Computed values

cubic LaIn3(2 1 1) surface [Pm-3m] | r²SCAN | γ_surf: 0.67 J/m²
triclinic La8YSc7O24(1 -1 0) surface [P-1] | r²SCAN | γ_surf: 1.23 J/m²
tetragonal Ag2BeSiS4 [I-4] | HSE06 | magnetization M: 0.00 μ_B/atom
AlB2-type hafnium diboride [P6/mmm], no spin | r²SCAN+rVV10 | volume: 9.8 Å³/atom [experiment: HfB2 (P6/mmm): volume 9.90 Å³/atom (diffraction)]
tetragonal AgCu2PTe4 [I-42m] | r²SCAN+rVV10 | magnetization M: 0.00 μ_B/atom
triclinic Bi4MnFe3O12 [P1] | r²SCAN+rVV10 | shear elastic modulus: 45 GPa | elastic modulus: 119 GPa
monoclinic Y2FeCrO6(1 1 1) surface [P21/c] | r²SCAN+U | γ_surf: 1.50 J/m²
triclinic La8TaV7O32 [P1] | HSE06 | volume: 14.0 Å³/atom
monoclinic La3Nd2Sn4 [P21/c] | r²SCAN+rVV10 (remark: 4f moments left out; the magnetic order is undecided) | magnetization M: 0.08 μ_B/atom
tetragonal SrMg9Pt2 [I41/amd] | r²SCAN | shear elastic modulus: 20 GPa | elastic modulus: 52 GPa
rhombohedral Pd3Tl2Se2(0001) surface [R-3m] | the study of adsorption in HSE06+D4 (starting from r²SCAN's structures) | energy of adsorption of OH from the D4-corrected HSE06 hybrid functional: 0.91 eV | oxygen adsorption energy minus OH adsorption energy from HSE06 with the D4 dispersion correction: 1.37 eV
La4Rh2Br3 [P-3m1] | optB86b-vdW | calculated density: 6.17 g/cc | decomposition energy (negative if stable): 34 meV/atom | total DOS at the Fermi energy: 0.59 per eV per atom
CuRhSnS4 [Imma] | r²SCAN+rVV10 | magnetization M: 0.00 μ_B/atom
tetragonal Be8Sn7GeAs16 [I-4] | HSE06 | magnetization M: 0.00 μ_B/atom
monoclinic Lu7Y8RuO16(O2)8(0 0 1) surface [Cm] | r²SCAN (remark: may be polar) | γ_surf: 0.98 J/m²
Tm2NiAs2 [P63/mmc] | r²SCAN (remark: 4f levels left out) | calculated E_g: 0.00 eV